According to r2SCAN meta-GGA, CdHg₂In₃Sb₃Te₃ [Cm] has a formation enthalpy of -0.28 eV/atom.
At the r2SCAN meta-GGA level, Ba₃OSe₂ [P-3m1] shows an effective mass of electrons of 0.45 m_0.
According to r2SCAN meta-GGA, Sn2Ge3S2Te3 [Cm] (-1% uniaxial strain along [100]) has a lowest zone-center optical phonon frequency (negative if imaginary) of 31.87 cm⁻¹.
According to HISS, Pb₆S₅ [C2/m] (biaxially strained by +2% in the (001) plane, cell otherwise fixed) has an E_strain of 6.584 meV/atom and an average in-plane normal stress (+ tensile, − compressive) of 1.886 GPa.
At the HISS level, MoSi [P4/nmm] (remark: without LO-TO splitting) shows a highest optical phonon frequency at Γ of 415 cm⁻¹.
According to r²SCAN0, SrMg₂N₂ [P-3m1] (-1% (0001) biaxial strain) has a theoretical band gap of 4.04 eV.
At the rSCAN level, Zr₂Sb₂S [I4/mmm] shows a N(E) within ~0.2 eV of E_F of 0.238 states/eV per atom.
At the HSE03 level, CaZrN2 [R-3m] shows a volume of 13.2 Å^3/atom.
According to evGW0@PBEsol, SrBeAsH [P3m1] has a theoretical band gap of 2.40 eV.
According to PET-OMAD-S (machine-learned potential), chalcopyrite AgAlS₂ (+1.2% (001) biaxial strain) (remark: without LO-TO splitting) has a highest optical phonon frequency at Γ of 427 cm⁻¹.
At the PET-OMat-S (machine-learned potential) level, In₄AsPSb₂ [Cm] (+3.6% shear, axes [010] and [100]) (remark: without LO-TO splitting) shows a highest optical phonon frequency at Γ of 280 cm⁻¹.
According to PBEsol+D3(BJ)+SOC, AlGa3S2Se4 [Cm] has a theoretical band gap of 1.74 eV.
According to HSE06 hybrid DFT, Ba2SeTe [R-3m] has a theoretical minimum direct band gap of 2.701 eV.
At the optPBE-vdW level, HfCd [P4/nmm] shows a volume of 22.0 Å^3/atom.
According to HSE06 hybrid DFT, MgNb₂Rh₃ [P4/mmm] has a N(E) within ~0.2 eV of E_F of 0.704 states/eV per atom, a G_H of 53.05 GPa, a Young's modulus (Voigt–Reuss–Hill average) of 144.8 GPa, a c11 of 212.0 GPa, a c12 of 174.5 GPa and a c13 of 143.4 GPa.
At the r2SCAN meta-GGA level, InPSTe3 [P1] (remark: doubtful) shows a total (electronic + ionic) dielectric constant of 14.2.
According to DFT (PBEsol), Mg₂SiO₄ [Cmc2₁] (at 5 gigapascals) has a volume of 8.5 Å^3/atom. In the lab, Mg2SiO4 (Pnma) at ambient pressure shows a volume of 10.37 Å³/atom (diffraction).
At the optB86b-vdW level, NaRbBi₂S₄ [C2] shows a m_h* (harmonic average over directions) of 1.667 m_0.
At the DFT-LDA level, Si₂C₃ [I-4m2] shows a theoretical band gap of 1.15 eV.
According to HISS+SOC, ZnTa₃B₈ [P6/mmm] has a N(E) within ~0.4 eV of E_F of 0.198 states/eV per atom.
At the DFT (PBEsol) level, Sn₃Si₄ [R-3m] shows a formation enthalpy of 0.14 eV/atom.
According to DFT (PBEsol), VPtS3Te [P3m1] has a N(E) within ~0.2 eV of E_F of 0.425 states/eV per atom, a spin polarization near E_F of 81.50 % and a maximum spin magnetic moment on a single atom of 1.476 Bohr magnetons.
At the r²SCAN+rVV10 level, La₂AlNiO₆ [C2/m] (remark: doubtful: the cell and its end members may not have kept one structure) shows a mixing energy relative to LaNiO₃ and LaAlO₃ in the Imma structure of 24.78 meV/atom.
According to MACE-MPA-0 (machine-learned potential), CaScAs [P4/nmm] has a G_H of 37.22 GPa, a Young's modulus (Voigt–Reuss–Hill average) of 91.14 GPa, a c11 of 107.7 GPa, a c12 of 42.47 GPa, a c13 of 30.28 GPa and a c33 of 82.19 GPa.
At the DFT (PBEsol) level, WNbMo₃ [R3m] shows a N(E) within ~0.2 eV of E_F of 0.441 states/eV per atom, a G_H of 122.6 GPa, a Young's modulus (Voigt–Reuss–Hill average) of 319.4 GPa, a c11 of 425.1 GPa, a c12 of 184.2 GPa and a c13 of 201.1 GPa.
At the PET-OMat-S (machine-learned potential) level, Mg₂Zn₃SSe₄ [R3m] shows a bulk modulus K of 53 GPa.
At the MACE-MPA-0 (machine-learned potential) level, La₆As₂SbP₃ [C2/m] shows a formation enthalpy of -1.52 eV/atom.
According to r2SCAN meta-GGA, BaPtGaSn2 [Imm2] has a formation enthalpy of -0.72 eV/atom.
At the r2SCAN meta-GGA level, PbRuF6 [R-3] shows a maximum spin magnetic moment on a single atom of 1.317 Bohr magnetons.
According to r²SCAN+D3(BJ), NbBSe [R-3m] (+0.75% [1-100] uniaxial strain) has a lowest zone-center optical phonon frequency (negative if imaginary) of 103.3 cm⁻¹.
According to DFT (PBEsol), Tl₂H₂I₃Br [Fmm2] has a lowest zone-center optical phonon frequency (negative if imaginary) of 19.68 cm⁻¹.
According to HISS+SOC, SrCaPtAu [F-43m] has a N(E) within ~0.2 eV of E_F of 0.424 states/eV per atom and a Fermi-surface average of v_F of 7.238 10⁵ m/s.